Task: estimate the PBEsol ΔSCF, scaled to measurement result for Gd2O2(CO3) (space group Cmcm).
Answer: estimated E_abs (Ce³⁺, lowest 4f→5d) 3.28 eV